PdSe2 in No. 14 by PBEsol (remark: doubtful: the cell's symmetry or starting geometry may have kept it from a lower structure) -> d_min(Se–first shell) 2.430 Å, distance from selenium to the furthest atom in its first coordination sphere 2.465 Å
RuGe in No. 191, using the FeGe cell parameters by r²SCAN (remark: without LO-TO splitting) -> highest phonon wavenumber at q = 0 (without LO–TO splitting) 412 cm-1
Mg2Si2P3Sb in No. 5 by PET-OMat-S (machine-learned potential) -> average volume per atom 23.2 Å³/atom
SnGe4SSe4 in No. 160 by HSE06 -> average volume per atom 23.8 Å³/atom
VMo4ZrN6 in No. 146 by PET-OMat-S (machine-learned potential) -> minimum optical phonon frequency ω_min at the Γ point (imaginary modes negative) 177.2 cm-1
NiReB2 in No. 38 by HSE06 -> calculated bandgap energy 0.00 eV
RhHfLiSi in No. 216 by PBEsol (remark: doubtful) -> m_e* 1.28 m0
LuRhAu2 in P4/mmm by BEEF-vdW -> single-crystal elastic constant C33 173.8 GPa, single-crystal elastic constant C44 73.49 GPa, Poisson's ratio ν_H in the Hill approximation 0.322, polycrystalline P-wave velocity 3.552 km/s, polycrystalline transverse sound velocity 1.819 km/s, θ_D^el 229.8 K
tetradymite-type Bi2Te2Se in R-3m, +5.4% shear strain between [11-20] and [1-100] by r2SCAN+D3(BJ) (remark: without LO-TO splitting) -> highest phonon wavenumber at q = 0 (without LO–TO splitting) 155 cm-1; vs measured: unstrained Bi2Te2Se (R-3m): highest zone-centre phonon = 157.7 cm⁻¹ (8 K, Raman scattering)
Al3Pt2Y in No. 191 by HSE06 -> average DOS within approximately ±0.2 eV of the Fermi level 0.351 states/eV per atom
NiCu3 in No. 225, using the Cu3Al cell parameters by r²SCAN -> average nearest-neighbor distance 2.505 Å, ⟨d_NN⟩ (Ni site, 8-fold coordination) 2.505 Å
NaTaOCl4 in C2, -2.4% biaxial strain in the (100) plane, other dimensions held by r2SCAN+D3(BJ) (remark: without LO-TO splitting) -> highest phonon wavenumber at q = 0 (without LO–TO splitting) 598 cm-1
B1 GaN, (110)-plane biaxial strain: +3% by HISS -> calculated direct band gap 4.562 eV, strain energy E_s 30.77 meV atom⁻¹, ⟨σ_∥⟩ (tension positive) 17.20 GPa; vs measured: unstrained GaN (wurtzite, P63mc): band gap = 3.4 eV (optical)
Ga2Al2As3Sb in R3m by PET-OMAD-S (machine-learned potential) -> minimum optical phonon frequency ω_min at the Γ point (imaginary modes negative) 43.50 cm-1, isotropic average of the lattice thermal conductivity tensor at room temperature 20.10 W/(m K), in-plane (⊥ c) lattice thermal conductivity at room temperature 24.09 W/(m K), average lattice thermal conductivity of the isotopically pure crystal at room temperature 20.34 W/(m K)
ScAlN2 in Pmm2 by PBEsol (remark: without LO-TO splitting) -> highest phonon wavenumber at q = 0 (without LO–TO splitting) 756 cm-1
CrSBr in No. 59 by LDA+U -> magnetization M 1.00 μ_B/atom; vs measured: saturation moment per atom = 0.9167 μB (orthorhombic layered van der Waals, single crystal, in a saturating field, magnetization)